DFT results

Au1 Sb1 Sn4 [R-3m] by PET-MAD-S 1.6 (machine-learned potential) → V/N 28 Å3/atom
Mg7Sn [P-6m2] by GGA-PBEsol → V/N 22 Å3/atom
ZrTi2NiSi4 [Pm] by TPSS → V/N 15 Å3/atom
Bi1 Ga1 O3 [R-3c] by SevenNet-l3i5 (machine-learned potential) → V/N 12 Å3/atom
ordered ScTa0.5Nb0.5O4 [Pnc2], at 12 GPa by GGA-PBEsol → V/N 11 Å3/atom
Cu4 Sn2 Sr1 [I4/mcm] by r²SCAN → V/N 19 Å3/atom
ordered SnCdSe1.5Te0.5 [C2/m], at 0.5 GPa by GGA-PBEsol → V/N 25 Å3/atom
B1 Be2 H2 K1 O3 [R32] by GGA-PBEsol → V/N 11 Å3/atom
TiV3Sn2Ge2 [P3m1] by LDA → V/N 17 Å3/atom
AuSnSb [F-43m] by vdW-DF-cx → V/N 26 Å3/atom
MgTa2O6 [P42/mnm], +1.5% uniaxial strain along [110] by PET-OMat-S (machine-learned potential) → V/N 12 Å3/atom; vs experiment: unstrained MgTa2O6 (P42/mnm): volume = 11.38 Å³/atom (diffraction)
In1 Li1 Pt1 Zr1 [P4/nmm] by MACE-MPA-0 (machine-learned potential) → V/N 18 Å3/atom
TaPt6Ga [P4/mmm] by PET-MAD-S 1.6 (machine-learned potential) → V/N 15 Å3/atom
S3 Se1 Sn1 V1 [Ima2], +1% biaxial strain in the (001) plane by PET-OMat-S (machine-learned potential) → V/N 23 Å3/atom
Co2 Fe5 Mn1 [Pmmm] by vdW-DF2 → V/N 12 Å3/atom
ordered Ti1.5Hf1.5V [Immm] by GGA-PBEsol → V/N 17 Å3/atom
tetragonal Cr2B, -1% biaxial strain in the (001) plane by GGA-PBEsol → V/N 9 Å3/atom; vs experiment: unstrained Cr2B (I4/mcm): volume = 9.67 Å³/atom (diffraction)
B2 Fe5 Ga1 [I4/mcm] by GGA-PBEsol → V/N 10 Å3/atom
Cd1 O3 Zr1 [Pnma], at 20 GPa by PET-OMAD-S (machine-learned potential) → V/N 11 Å3/atom
F6 Sr1 W1 [P312] by vdW-DF-cx → V/N 17 Å3/atom
Ag1 Hg2 La8 [C2/m] by r²SCAN → V/N 33 Å3/atom
Pb4Sn4SeTe7 [R3m] by MACE-MPA-0 (machine-learned potential) → V/N 33 Å3/atom
Cr1 Ir1 Te1 [Cmcm], at 2 GPa by HSE06+D3(BJ) → V/N 18 Å3/atom
Mo3WTe8 [Imm2] by rev-vdW-DF2 → V/N 25 Å3/atom
Rb2CuNiF6 [Fm-3m] by SevenNet-0 (machine-learned potential) → V/N 14 Å3/atom
Ag1 Pd4 W1 [Pmmm] by r²SCAN → V/N 15 Å3/atom
Xe [Fm-3m], at 4 GPa by r2SCAN+rVV10 → V/N 42 Å3/atom
Ca4 S1 Sb2 [I-42d] by r²SCAN → V/N 28 Å3/atom
Cd1 Pb4 S4 Se1 [R3m] by SevenNet-0 (machine-learned potential) → V/N 26 Å3/atom
HfOs4Zn2Ge [P4/mmm] by GGA-PBEsol → V/N 14 Å3/atom
Ni1 Pt1 Te10 [C2/m], +1% biaxial strain in the (001) plane by r²SCAN → V/N 30 Å3/atom
Al1 Ir1 Li1 Nb1 [P-42m], -1.6% biaxial strain in the (100) plane by r²SCAN → V/N 15 Å3/atom